Calculated properties

## Pd5PtFe2 (#123)
PBEsol results
formation enthalpy: -0.10 eV atom⁻¹

## BiSrO2Cl (#63), on the lattice of SrBiO2Br
HSE06 results
calculated direct band gap: 4.561 eV
experiment: unstrained BiSrO2Cl (Cmcm): band gap = 3.5 eV (powder)

## Ni3Fe3O8 (#44)
PBEsol results
remark: doubtful
cell length a: 5.607 angstrom
b: 5.745 angstrom
cell parameter along the c axis: 8.147 angstrom
ρ_calc: 5.968 g/cm³
mean nearest-neighbor separation: 1.889 angstrom
shortest O–X distance (X in the first shell): 1.857 angstrom

## Bi2S3 (bismuth(III) sulfide), two-dimensional crystal
PBE+D3(BJ) results
ionization potential (IP): 6.43 eV

## monoclinic zirconium dioxide (#14), +2.25% biaxial strain in the (001) plane
rigid-ion Morse (force field) results
volume per atom: 12.1 Å^3/atom
experiment: unstrained ZrO2 (P21/c): volume = 11.74 Å³/atom (diffraction)

## ScMg4RbAs4 (#10)
PBEsol results
cell length a: 7.056 angstrom
b: 4.324 angstrom
cell parameter along the c axis: 7.647 angstrom
ρ_calc: 3.754 g/cm³
mean nearest-neighbor separation: 2.686 angstrom
angle between the a and c axes of the conventional cell: 90.57 degrees

## ZrSi3O8 (#156)
LDA results
calculated direct band gap: 4.408 eV

## MoMnN2 (#187), at 9 GPa
PBEsol results
volume per atom: 8.8 Å^3/atom

## CrCl6 (#229), on the lattice of MoCl6
r2SCAN+rVV10 results
maximum atom-resolved spin moment: 1.481 μB

## nickeline (nickel arsenide) (#194)
LDA results
volume per atom: 13.5 Å^3/atom
experiment: volume = 14.07 Å³/atom (diffraction)

## SnSiC2 (#186), -1.5% uniaxial strain along [0001]
LDA results
remark: doubtful: it includes the strain energy of another functional's geometry
strain energy: -3.098 meV atom⁻¹

## CdZnW2O8 (P2), -1.5% uniaxial strain along [010]
LDA results
distance from zinc to the furthest atom in its first coordination sphere: 2.200 angstrom
average transverse strain: 0.496 %